{"formula": "LaPt2Si2(110) slab", "sg": "No. 129", "case": "d_slab = 4.3 Å", "xc": "r2SCAN", "work function φ [eV]": 3.89}
{"formula": "SrSnP", "case": "(100)-oriented film, ≈9-Å-thick layer with the outermost Sn substituted by Sb, indices in the ordered crystal's lattice basis", "xc": "PBE+D3(BJ)", "work function φ [eV]": 3.62}
{"formula": "PbSnSe3", "case": "sheet", "xc": "HSE06", "remark": "doubtful: this k-mesh is coarse for a metal", "work function φ [eV]": 6.10}
{"formula": "trigonal Te(0001) slab", "case": "d_slab = 15.9 Å", "xc": "HSE06", "work function φ [eV]": 4.57, "measured": "Te (P3121): work function 4.95 eV"}
{"formula": "PtTe(10-11) slab", "sg": "No. 166", "case": "d_slab = 6.8 Å", "xc": "PBEsol", "work function φ [eV]": 4.38}
{"formula": "WAs2", "sg": "C2/m", "case": "(100) surface, 16.0 Å film", "xc": "PBEsol", "work function φ [eV]": 4.66}
{"formula": "PtAuSn8(010) slab", "sg": "No. 21", "case": "d_slab = 17.6 Å", "xc": "PBE", "work function φ [eV]": 4.02}
{"formula": "NiGe(11-20) slab", "sg": "No. 166", "case": "d_slab = 9.8 Å", "xc": "LDA", "work function φ [eV]": 4.61}
{"formula": "Zr2AlN MAX phase(10-10) slab", "case": "d_slab = 5.6 Å", "xc": "PBEsol", "work function φ [eV]": 4.11}
{"formula": "ordered Hf0.5Zr0.5Si(010) slab", "sg": "No. 26", "case": "d_slab = 15.9 Å", "xc": "PBE", "work function φ [eV]": 3.86}
{"formula": "MoSi(001) slab", "sg": "No. 198", "case": "d_slab = 4.8 Å", "xc": "optB86b-vdW", "work function φ [eV]": 4.77}
{"formula": "Nb2CN(100) slab", "sg": "No. 12", "case": "d_slab = 13.4 Å", "xc": "PBE", "work function φ [eV]": 3.46}
{"formula": "9R Li", "sg": "R-3m", "case": "(11-20) surface, 6.1 Å film", "xc": "r2SCAN", "work function φ [eV]": 3.02, "measured": "Li (bcc, Im-3m): work function 2.9 eV (polycrystal, field emission)"}
{"formula": "HfTaSe4", "case": "Cl atom occupying a Se lattice site (next to 1 Hf and 2 Ta) in a sheet, -3% in-plane biaxial strain, 4.17% Cl doping", "xc": "r2SCAN", "work function φ [eV]": 5.13}
{"formula": "ordered MoS1.5Se0.5", "case": "P atom occupying a S lattice site (site 2 of 3) in a sheet, doped with 5.56% phosphorus", "xc": "PBEsol", "remark": "doubtful", "work function φ [eV]": 5.67}
{"formula": "B2 TiRu", "sg": "Pm-3m", "case": "(110) surface, 10.9 Å film", "xc": "r2SCAN", "work function φ [eV]": 4.57}